[rev-vdW-DF2] ZrBr2 (R3m): mean atomic volume = 24.7 Å^3/atom
[r2SCAN] RhCaH (P4/mmm, tetragonal): calculated density = 5.57 g/cc, cohesive energy Ec = 3.81 eV per atom, electronic density of states at the Fermi level N(EF) = 0.259 per eV per atom
[r2SCAN+rVV10] Bi2Te3 (P-3m1): net spin moment = 0.00 μB/atom
[r2SCAN] AuSb9 (R3m, rhombohedral): mean atomic volume = 28.9 Å^3/atom
[r2SCAN+rVV10] ThSe2 (Pnma, orthorhombic): electron DOS mass = 0.77 m_0, m*e along the lightest axis = 0.61 m_0, electron effective mass in the heaviest direction = 1.03 m_0, vertical energy gap from the conduction band edge to the next band up = 0.82 eV, hole DOS mass = 0.59 m_0, smallest principal effective mass of holes = 0.37 m_0
[PBEsol] Al2Mg3Ba (P6/mmm, hexagonal): calculated density = 2.85 g/cc, electronic density of states at the Fermi level N(EF) = 0.55 per eV per atom
[r2SCAN] BeLi2F4 (I-42m, tetragonal): static dielectric constant = 3.9
[r2SCAN] L12 NbRu3 (Pm-3m): net spin moment = 0.00 μB/atom
[the Bethe-Salpeter equation (on r2SCAN's bands)] NbScPb2O6 (R3m, rhombohedral): Eb^BSE (lowest singlet exciton) = 0.276 eV
[Boltzmann equation in PET-OMAD, on a structure that the potential relaxed and DFT didn't] rock salt PbTe, temperature: 300: relative coherence contribution to the lattice thermal conductivity at 300 K (BTE, machine-learned potential) = 5 %, relative contribution of four-phonon processes to the scattering of heat-carrying modes at 300 K, from the Boltzmann transport equation with a machine-learned potential = 28 %, phonon mean free path at 50% cumulative lattice thermal conductivity at 300 K (BTE, machine-learning potential) = 8.1 nm, aa component of the lattice thermal conductivity tensor at 300 K (phonon Boltzmann equation, ML interatomic potential) = 2.57 W/(m·K), lattice thermal conductivity along the b axis at 300 K from the Boltzmann transport equation with a machine-learning potential = 2.57 W/(m·K), lattice thermal conductivity κL in the c direction at 300 K from the phonon BTE with a machine learning interatomic potential = 2.57 W/(m·K) [expt.: thermal conductivity = 0.022 W/(cm K) (300 K), thermal conductivity = 2.3 W/(m K) (NaCl type, 298 K, approximate)]
[HSE06+D3] Na2HSI (R3m): theoretical electronic band gap = 4.80 eV
[r2SCAN+rVV10] BaNa3KP2 (R3m, rhombohedral): mean atomic volume = 27.0 Å^3/atom
[r2SCAN+rVV10] NbW3Te6Se2 (Pmm2): mean atomic volume = 24.8 Å^3/atom
[an independent-particle absorption spectrum (r2SCAN+D4, shifted to HSE06's gap)] GaTeCl (Pmn2_1, orthorhombic) (remark: by direct transitions alone, 0.34 eV above the indirect gap): threshold energy hν for an absorption coefficient of 1 per micron = 3.40 eV
[r2SCAN] Cs2WO4 (Pnma): maximum phonon frequency ω_max at the Gamma point (no NAC) = 938 cm^-1, position of the strongest Raman peak between 700 and 1400 cm⁻¹ = 937 cm^-1, Raman efficiency of the most intense line between 700 and 1400 cm⁻¹ = 86.5 10⁻⁹ per cm and steradian, differential Raman cross-section per unit volume summed over all non-LO lines between 700 and 1400 cm⁻¹ = 109.8 10⁻⁹ per cm and steradian, Raman area ratio A_peak/A_total (strongest peak within 700–1400 cm⁻¹ over full spectrum) = 40 %
[r2SCAN] Cu4Ru4Ti7 (I4/mmm, tetragonal): calculated density = 7.82 g/cc, E_compound − E_competing phases = 5 meV per atom, cohesive energy Ec = 5.41 eV per atom, electronic density of states at the Fermi level N(EF) = 0.38 per eV per atom
[HSE06] ordered Cs1.5Na0.5O (R-3m, rhombohedral): theoretical electronic band gap = 1.99 eV
[PBEsol] Au2Sb4Te3 (P-3m1, trigonal): calculated density = 8.82 g/cc, electronic density of states at the Fermi level N(EF) = 0.46 per eV per atom
[r2SCAN with spin-orbit coupling] LuCd2InS4 (P-3m1): Eg (r2SCAN+SOC) = 1.48 eV
[HSE06] SnClF (Pnma, orthorhombic): theoretical smallest valence-to-conduction band separation at the same k-point = 4.14 eV
[r2SCAN] Li2AgSn2 (I41/amd): formation energy from the elements = -0.15 eV per atom
[r2SCAN] CsCl-type OsZr: calculated density = 13.33 g/cc, cohesive energy Ec = 7.53 eV per atom, electronic density of states at the Fermi level N(EF) = 0.179 per eV per atom
[r2SCAN] WTiC2 (R-3m, rhombohedral): mean atomic volume = 10.2 Å^3/atom
[r2SCAN] wurtzite CdTe (P63mc): mean atomic volume = 35.3 Å^3/atom [expt.: CdTe (F-43m): volume = 34.01 Å³/atom (diffraction)]